{"compound": "TiCuAl2 intermetallic", "space_group": "R3m, no. 160", "method": "PBE", "volume [Å³ per atom]": 15.4}
{"compound": "α-quartz-type GaAsO4", "space_group": "P3121", "method": "PBEsol", "volume [Å³ per atom]": 13.8, "observed": "volume = 13.63 Å³/atom (293 K, diffraction)"}
{"compound": "L10-ordered MnGa", "method": "r2SCAN", "volume [Å³ per atom]": 13.6}
{"compound": "ilmenite magnesium metastannate", "system": "at a pressure of 2.5 GPa", "method": "PET-MAD-S 1.6 (machine-learned potential)", "volume [Å³ per atom]": 11.1}
{"compound": "NbWS4 (niobium tungsten sulfide)", "space_group": "Cm, no. 8", "method": "GFN1-xTB (tight binding)", "volume [Å³ per atom]": 16.3}
{"compound": "TaNb2P3 (tantalum niobium phosphide)", "space_group": "P-3m1, no. 164", "method": "PBEsol", "volume [Å³ per atom]": 15.8}
{"compound": "m-zirconium oxide", "method": "PET-OMat-S (machine-learned potential)", "volume [Å³ per atom]": 12.0, "observed": "volume = 11.74 Å³/atom (diffraction)"}
{"compound": "TiNbAl2 intermetallic", "space_group": "Pmmm, no. 47", "method": "PBEsol", "volume [Å³ per atom]": 16.0}
{"compound": "ordered Ta0.5Nb0.5SeTe", "space_group": "P3m1, no. 156", "method": "PBE+D3(BJ)", "volume [Å³ per atom]": 23.5}
{"compound": "half-Heusler titanium cobalt antimonide", "space_group": "F-43m, no. 216", "system": "at a pressure of 2 GPa", "method": "PBEsol", "volume [Å³ per atom]": 16.2}
{"compound": "TiO2", "space_group": "Fd-3m", "system": "-2.25% biaxial strain in the (110) plane", "method": "Buckingham (force field)", "volume [Å³ per atom]": 25.1, "observed": "unstrained TiO2 (P42/mnm): volume = 10.39 Å³/atom (300 K, diffraction)"}
{"compound": "In3AlP2Sb2", "space_group": "Amm2", "method": "PET-MAD-S 1.6 (machine-learned potential)", "volume [Å³ per atom]": 28.6}
{"compound": "AgCd2OH3", "space_group": "P4/mmm, no. 123", "method": "MACE-MPA-0 (machine-learned potential)", "volume [Å³ per atom]": 13.3}
{"compound": "FeNiB", "space_group": "Ima2", "system": "+3.6% biaxial strain in the (001) plane", "method": "PET-OMat-S (machine-learned potential)", "volume [Å³ per atom]": 9.3}
{"compound": "Li3Co4NbO8 (lithium cobalt niobium oxide)", "space_group": "C2/m, no. 12", "method": "PBE+U", "volume [Å³ per atom]": 9.7}
{"compound": "ordered Cd0.5Zn0.5GeO3", "space_group": "R3, no. 146", "method": "MACE-MPA-0 (machine-learned potential)", "volume [Å³ per atom]": 11.1}
{"compound": "CuAsF4", "space_group": "R-3m, no. 166", "method": "LDA", "volume [Å³ per atom]": 11.5}
{"compound": "cadmium(II) sulfide (CdS)", "space_group": "P6_3mc, no. 186", "method": "LDA", "volume [Å³ per atom]": 24.1, "observed": "CdS (F-43m): volume = 24.81 Å³/atom (diffraction)"}
{"compound": "K3MnPb4 intermetallic", "space_group": "Pmmn, no. 59", "method": "PBE", "volume [Å³ per atom]": 39.6}
{"compound": "NbW2C3 (niobium tungsten carbide)", "space_group": "P-6m2, no. 187", "system": "P3m1 ordering, 33% unlike pairs", "method": "PBEsol", "volume [Å³ per atom]": 12.2}
{"compound": "K4CdP2 (potassium cadmium phosphide)", "space_group": "R-3m, no. 166", "method": "SevenNet-l3i5 (machine-learned potential)", "volume [Å³ per atom]": 36.6}
{"compound": "RhCo intermetallic", "space_group": "R-3m, no. 166", "system": "ε_biax = +3.6% in the (11-20) plane", "method": "PW91", "volume [Å³ per atom]": 13.4}
{"compound": "NiAg3In8 intermetallic", "space_group": "C2, no. 5", "method": "PBEsol", "volume [Å³ per atom]": 20.8}
{"compound": "Cu2ZnPbS4 (copper zinc lead sulfide)", "space_group": "I-42m, no. 121", "method": "r2SCAN", "volume [Å³ per atom]": 20.6}
{"compound": "MoTiCN", "space_group": "P4/mmm, no. 123", "method": "PET-OMat-S (machine-learned potential)", "volume [Å³ per atom]": 10.1}
{"compound": "ordered ScGa0.5Al0.5O3", "space_group": "P-6m2, no. 187", "system": "ε_biax = -2.4% in the (0001) plane", "method": "PW91", "volume [Å³ per atom]": 10.7}
{"compound": "spinel zinc indate", "space_group": "Fd-3m, no. 227", "system": "+2% axial strain in the [110] direction", "method": "PET-OMAD-S (machine-learned potential)", "volume [Å³ per atom]": 12.8}
{"compound": "cesium thallium trichloride (CsTlCl3)", "space_group": "Fm-3m, no. 225", "system": "+1% axial strain in the [110] direction", "method": "LDA", "volume [Å³ per atom]": 31.9}
{"compound": "antifluorite diberyllium carbide", "system": "-0.75% axial strain in the [111] direction", "method": "r2SCAN", "volume [Å³ per atom]": 6.7, "observed": "unstrained Be2C (Fm-3m): volume = 6.77 Å³/atom (diffraction)"}
{"compound": "Ba2CdGeO5", "space_group": "Pmm2, no. 25", "system": "at a pressure of 3 GPa", "method": "PBE", "volume [Å³ per atom]": 16.7}
{"compound": "PrLaAl2Si2", "space_group": "Imm2", "method": "PBE", "volume [Å³ per atom]": 22.4}
{"compound": "HfZrSiPd", "space_group": "Pm, no. 6", "method": "rev-vdW-DF2", "volume [Å³ per atom]": 18.3}